Computed values

Crystal & Space group & System & experiment & Method & Remark & Result \\
\hline
h-BN & P63/mmc & +3% uniaxial strain along [11-20] & - & GFN1-xTB (tight binding) & - & softest optical mode frequency at q = 0 (negative if unstable) 18.42 cm⁻¹ \\
Mn$_2$AsCl & P4mm & - & - & rev-vdW-DF2 & - & unit-cell parameter a 3.902 Å; unit-cell parameter c 5.329 Å; mass density 4.507 g/cm³; average distance from each atom to its closest neighbor 2.427 Å \\
NbTiO$_4$ & I-4m2 & +3.6% biaxial strain in the (001) plane & - & LAK & - & magnetic moment 0.1 μB per atom \\
Na2TaNbO6 & R3 & +0.75% uniaxial strain along [0001] & - & PBE & doubtful & shortest Na–neighbor distance in the first coordination shell 2.457 Å \\
Pb$_5$SnSi$_2$ & P3m1 & - & - & PBE & - & enthalpy of formation 0.3 eV atom⁻¹ \\
ordered MoSe$_{1.5}$Te$_{0.5}$ & P3m1 & -2.4% biaxial strain in the (0001) plane & MoSe1.5Te0.5 (alloy, P63/mmc): optical gap = 1.42 eV (1 layer, photoluminescence peak) & LDA & - & calculated band gap 0.6 eV \\
NiSi & Pmmn & - & NiSi (Pnma): highest zone-centre phonon = 398 cm⁻¹ (film, Raman scattering at room temperature) & PBEsol & without LO-TO splitting & highest phonon wavenumber at q = 0 (without LO–TO splitting) 416 cm⁻¹ \\
α-quartz SiO$_2$ & P3$_2$21 & -0.8% biaxial strain in the (0001) plane & unstrained SiO2 (α-quartz, P3121): a = 4.913, c = 5.405 Å; unstrained SiO2 (β-quartz (low-temperature, trigonal), P3121): density = 2.65 g/cm³ (298 K) & PBE & - & unit-cell parameter a 4.989 Å; unit-cell parameter c 5.526 Å; mass density 2.513 g/cm³; average distance from each atom to its closest neighbor 1.625 Å; shortest Si–neighbor distance in the first coordination shell 1.625 Å; longest Si–X distance (X = first-shell neighbor) 1.628 Å \\
InCoAgPd & P3m1 & - & - & optB86b-vdW & - & V/N 16 Å3/atom \\
SiGe$_{11}$ & P3m1 & - & - & PBEsol & - & mass density 5.080 g/cm³; average distance from each atom to its closest neighbor 2.439 Å; unit-cell parameter a 3.981 Å; unit-cell parameter c 19.69 Å; average of the 4 shortest interatomic distances from the Si site 2.422 Å \\
Pb2WO5 & Pnma & - & Pb2WO5 (C2/m): highest zone-centre phonon = 923 cm⁻¹ (powder, Raman and infrared spectroscopy) & PET-OMat-S (machine-learned potential) & without LO-TO splitting & highest phonon wavenumber at q = 0 (without LO–TO splitting) 835 cm⁻¹ \\
In$_3$YN$_4$ & R-3m & - & - & HSE06 & - & calculated band gap 1.7 eV \\
TiMoN2 & P-6m2 & P-6m2 order with 6% unlike pairs & - & PBEsol & - & density of states within about 0.4 eV of the Fermi energy 0.467 states/eV per atom \\
MoWSe$_3$Te & - & two-dimensional crystal, +0.75% uniaxial strain in its plane, at right angles to a shortest lattice vector & - & PBEsol & doubtful & conduction band minimum below the vacuum level 4.0 eV \\
SnPtS4 & P2/m & -1% biaxial strain in the (100) plane & - & HSE06@PBE & - & calculated direct gap E$_g$,dir 1.849 eV \\
ordered InP$_{0.5}$As$_{0.5}$ & P3m1 & P3m1 order with 38% unlike pairs & - & GFN1-xTB (tight binding) & - & E$_{rel}$ (reference: P3m1 ordering, 25% unlike pairs) -2.560 meV atom⁻¹ \\
ordered HgSe$_{0.75}$S$_{0.25}$ & P-43m & - & - & Stillinger-Weber (force field) & - & V/N 27 Å3/atom \\
InGaMgO4 & R3m & - & - & PBE & - & CBM effective mass 0.23 m₀ \\
HfSi$_4$CGe$_4$ & R3m & - & - & LDA & - & density of states within about 0.2 eV of the Fermi energy 0.430 states/eV per atom \\
Si$_3$P$_4$ & P6$_3$/m & - & - & PBE & - & V/N 22 Å3/atom \\
Al8P3As5 & Amm2 & - & - & SCAN & - & direction-averaged hole mass m$_h$ (harmonic mean) 0.325 m₀ \\
Zn$_3$SnSe$_4$ & P4/mmm & - & - & rev-vdW-DF2 & - & enthalpy of formation -0.4 eV atom⁻¹ \\
MgZnSiGeO6 & R3 & +1% uniaxial strain along [0001] & - & PBE & - & V/N 10 Å3/atom \\
NbFeLiO$_4$ & Imma & +4.5% shear strain between [100] and [010] & - & PET-OMat-S (machine-learned potential) & - & strain-induced change in total energy 1.278 meV atom⁻¹; shear stress 1.010 GPa \\
NiCo$_3$Si$_4$ & R3 & -4.5% uniaxial strain along [1-100] & - & PBEsol & doubtful & strain-induced change in total energy 23.34 meV atom⁻¹ \\
Ru$_2$NbTi & Pmma & - & - & r2SCAN & - & density of states within about 0.2 eV of the Fermi energy 0.600 states/eV per atom \\
Zn$_3$Hg$_3$S$_5$Se & P3m1 & - & - & PBEsol & - & V/N 23 Å3/atom \\
Ag$_3$Ta & Pm-3m & -3% uniaxial strain along [111] & - & PET-OMat-S (machine-learned potential) & - & V/N 18 Å3/atom \\
TiAl$_2$CaO$_6$ & R32 & - & - & r2SCAN & - & mass density 4.104 g/cm³; average distance from each atom to its closest neighbor 1.891 Å; unit-cell parameter a 5.132 Å; unit-cell parameter c 12.66 Å; average of the 3 shortest interatomic distances from the Ca site 2.194 Å \\
AuBiH4 & Cmmm & at 4 GPa & - & LAK & - & density of states within about 0.2 eV of the Fermi energy 0.219 states/eV per atom \\
Sr6CN2Se & P4/mmm & - & - & LAK & doubtful: it includes the strain energy of another functional's geometry & enthalpy of formation -0.4 eV atom⁻¹ \\
Sn$_3$N$_4$ & P31c & - & Sn3N4 (γ, spinel, Fd-3m): bulk modulus = 149 GPa (equation of state) & PET-MAD-S 1.6 (machine-learned potential) & - & B$_0$ 119 GPa \\